Simulation summary

Hf3ZrS8 (P-4m2) (on the lattice of Hf3TiS8) was studied in DFT-PBE, where its harmonic average of the effective mass of holes over crystal directions equals 0.372 mₑ.
Within mBJ, Rb2CaH4 (I4/mmm) (-3% biaxial strain in the (110) plane) is found to have a harmonic average of the effective mass of holes over crystal directions of 2.761 mₑ.
Within DFT-PBEsol, a freestanding sheet of WSSe (-1% biaxial strain in its plane) is found to have a harmonic average of the effective mass of holes over crystal directions of 0.478 mₑ, a strain energy of 3.445 meV atom⁻¹ and an average in-plane stress (tensile positive) of -1.757 N/m.
Li2CdSiTe4 (I-4) (+2.25% shear strain between [100] and [001]) was studied in DFT-r2SCAN, where its harmonic average of the effective mass of holes over crystal directions equals 0.452 mₑ, its strain energy equals 0.851 meV atom⁻¹ and its shear stress component equals 0.389 GPa.
Within BLYP+D3, CdHgCl4 (C2/m) (remark: doubtful) is found to have a harmonic average of the effective mass of holes over crystal directions of 1.272 mₑ.
KNaPt4Se3S3 (Cm) was studied in DFT-PBE (remark: doubtful), where its harmonic average of the effective mass of holes over crystal directions equals 1.284 mₑ.
HfWO5 (Pmn21) (at 16 GPa) was studied in TPSS (remark: doubtful), where its harmonic average of the effective mass of holes over crystal directions equals 1.527 mₑ.
Within DFT-PBE, InCrO3 (Pna21) (+0.8% biaxial strain in the (100) plane) is found to have a harmonic average of the effective mass of holes over crystal directions of 2.541 mₑ, a maximum local spin moment of 2.818 μ_B, a strain energy of 1.109 meV atom⁻¹ and a mean in-plane stress (negative in compression) of 2.333 GPa. Experiment gives InCrO3 (Pnma) an ordered moment of 2.5 μB (for Cr, at 1.5 K, by neutron diffraction, on a polycrystal).
ScNbO4 (Cmmm) (+6.75% shear strain between [001] and [100]) was studied in DFT-PBEsol, where its harmonic average of the effective mass of holes over crystal directions equals 2.238 mₑ, its strain energy equals 20.22 meV atom⁻¹ and its shear stress component equals 8.023 GPa.
A sheet of PbHgSe2 (-0.75% biaxial strain in its plane) was studied in DFT (LDA), where its harmonic average of the effective mass of holes over crystal directions equals 0.104 mₑ, its strain energy equals 0.939 meV atom⁻¹ and its average in-plane stress (tensile positive) equals -0.496 N/m.
La2YLuO6 (Pm) (-1.6% biaxial strain in the (100) plane) was studied in DFT-PBE (remark: doubtful), where its harmonic average of the effective mass of holes over crystal directions equals 3.350 mₑ.
theta-Al2O3 was studied in DFT-PBEsol, where its harmonic average of the effective mass of holes over crystal directions equals 4.048 mₑ.
Within DFT-PBE, CsTlCl3 (Fm-3m) (-2% uniaxial strain along [111]) is found to have a harmonic average of the effective mass of holes over crystal directions of 0.648 mₑ, a strain energy of 0.400 meV atom⁻¹ and an axial stress under uniaxial loading (tensile positive) of -0.187 GPa.
Within RPBE, TiO2 (Fd-3m) (remark: doubtful) is found to have a harmonic average of the effective mass of holes over crystal directions of 1.374 mₑ. When TiO2 (anatase, I41/amd) is measured, the hole mass is 0.8 m_e (298 K).
β-tridymite SiO2 (P63/mmc) (-1% biaxial strain in the (0001) plane) was studied in DFT-PBEsol (remark: doubtful), where its harmonic average of the effective mass of holes over crystal directions equals 1.432 mₑ.
Within revPBE, Pb2TiSnO6 (I4mm) (+1% biaxial strain in the (001) plane) is found to have a harmonic average of the effective mass of holes over crystal directions of 0.819 mₑ, a strain energy of 1.545 meV atom⁻¹ and a mean in-plane stress (negative in compression) of 1.542 GPa.